Computed values

[r2SCAN meta-GGA] PbCu2BeSe4 [Fmm2]: cell volume per atom = 22.3 Å³ per atom
[RS-DDH] PtSe2O8 [C2/m], on the lattice of PtS2O8: calculated band gap Eg = 4.15 eV
[AM05] AuPd [R-3m]: density of electronic states g(E) within roughly 0.2 eV on either side of the Fermi level = 0.703 states/eV per atom, mean Fermi speed = 4.889 10⁵ m/s
[OFR2] Al7Ti [Fm-3m], -1% biaxial strain in the (001) plane: calculated band gap Eg = 0.00 eV
[DFT-LDA] TaMn2Ga [P4/mmm], +2.4% biaxial strain in the (001) plane: density of electronic states g(E) within roughly 0.2 eV on either side of the Fermi level = 0.789 states/eV per atom, mean Fermi speed = 2.318 10⁵ m/s, spin polarization near the Fermi level = -68.67 %, maximum local spin moment = 1.003 μB, MAE (positive for easy axis) = 0.238 meV/atom, magnetocrystalline anisotropy energy density (positive for an easy axis) = 2.943 MJ/m³
[GGA-PBEsol] SnAu5 [C2/m]: enthalpy of formation = -0.05 eV per atom [measured: SnAu5 (ζ′, hcp, R32): formation enthalpy -34.8 kJ/mol]
[HSE06 hybrid DFT] La6GeSb2 [Amm2]: calculated band gap Eg = 0.00 eV
[MACE-MPA-0 (machine-learned potential)] AgInSe2 (silver indium selenide) [R3m], Pm order with 50% unlike pairs: cell volume per atom = 29.2 Å³ per atom [measured: AgInSe2 (I-42d): volume 27.00 Å³/atom (diffraction)]